First-principles data

With DFT (r2SCAN), we obtain for Ge4Ni3Y2Zn in P-4m2 (pressure: 4 GPa) a theoretical band gap of 0.00 eV.
Calculations on PtZrSe3Te in Pm (+1.5% uniaxial strain along [001], other dimensions held) with hybrid DFT (HSE06) (remark: doubtful) yield a theoretical band gap of 0.31 eV.
Calculations on NbOBrI2 in C2/m with DFT (r2SCAN) yield a theoretical band gap of 0.87 eV.
With HSE12s, we obtain for NbS4Ta in P-3m1 (+1% (0001) biaxial strain) a theoretical band gap of 0.00 eV.
With HISS, we obtain for Ni3Si2Ti in C2/m (at the lattice parameters of ZrNi3Si2) a theoretical band gap of 0.00 eV.
With BEEF-vdW, we obtain for Cu6InPt in P-6m2 a theoretical band gap of 0.00 eV.
Calculations on Fe3Se4 in Fd-3m with hybrid DFT (HSE06) (remark: not the ground state) yield a theoretical band gap of 0.00 eV. In experiments on Fe3Se4 (C2/m), the band gap is 0 eV (metallic, no gap).
With hybrid DFT (HSE06), we obtain for InGaAl5P7 in R3m (+1% biaxial strain in the (0001) plane) a theoretical band gap of 1.89 eV.
With hybrid DFT (HSE06), we obtain for half-Heusler GeNiTi in F-43m a theoretical band gap of 0.86 eV.
With DFT-PBEsol, we obtain for Al3GaN7Sc3 in R3m (+2% [1-100] uniaxial strain) a theoretical band gap of 0.93 eV.
With DFT-PBEsol, we obtain for AgCl6Fr2 in Fm-3m a theoretical band gap of 0.00 eV.
Calculations on CdO3Sr2 in I4/mmm with hybrid DFT (HSE06) yield a theoretical band gap of 2.79 eV.
With hybrid DFT (HSE06), we obtain for Ag2InSbSe4 in Fmmm a theoretical band gap of 0.00 eV.
With DFT (LDA), we obtain for Cd3SSe3Zn in P3m1 (+0.75% [1-100] uniaxial strain) a theoretical band gap of 0.48 eV.
Calculations on rhombohedral graphite (C) in R-3m (+1.5% uniaxial strain along [11-20], other dimensions held) with DFT (LDA) yield a theoretical band gap of 0.00 eV. In experiments on unstrained C (phase not stated), the band gap is 5.47 eV (300 K).
Calculations on AuMnRh4 in P-1 with DFT (r2SCAN) yield a theoretical band gap of 0.00 eV.
Calculations on La2TaNbO8 in C2 with DFT-PBEsol yield a theoretical band gap of 3.67 eV.
Calculations on Au4TeO5 in I4mm with hybrid DFT (HSE06) yield a theoretical band gap of 0.00 eV.
Calculations on CdPb6Se8Sn in P2/m with hybrid DFT (HSE06) yield a theoretical band gap of 0.50 eV.
Calculations on Cu6Ir in C2/m with hybrid DFT (HSE06) yield a theoretical band gap of 0.00 eV.
With DFT-PBEsol, we obtain for UPt2Ge2 in I4/mmm a theoretical band gap of 0.00 eV. Experimentally, UPt2Ge2 (CaBe2Ge2 type, P4/nmm) has a band gap of 0 eV (a metal, no gap).
Calculations on ZrSnSi2O8 in I-4 (+3% biaxial strain in the (001) plane) with hybrid DFT (HSE06) yield a theoretical band gap of 4.40 eV.
Calculations on P in Pa-3 (pressure: 3 GPa) with HSEsol yield a theoretical band gap of 0.00 eV. Experiment gives P (bulk phosphorene (black phosphorus)) at ambient pressure a band gap of 0.3 eV (298 K, bulk).
With DFT (LDA), we obtain for AlPS2 in P2/c a theoretical band gap of 0.00 eV.